Computed values

| Compound | Symmetry | Case | Method | Electron affinity (EA) [eV] | measured |
|---|---|---|---|---|---|
| (11-20) TlBiTe2 surface | R-3m | 4.5-Å-thick slab | DFT (PBEsol) | 3.76 | - |
| (110) zinc-blende GaP surface | F-43m | 15.6-Å-thick slab | MS2 | 4.18 | electron affinity 3.74 eV ((110) face, photoemission ionisation energy less the band gap) |
| (001) alpha-cristobalite SiO2 surface | - | 7.1-Å-thick slab | PW91 | 4.73 | SiO2 (phase not stated): electron affinity 0.9 eV |
| (100) CsCNS surface | Pnma | 7.9-Å-thick slab | DFT (r2SCAN) | 0.91 | - |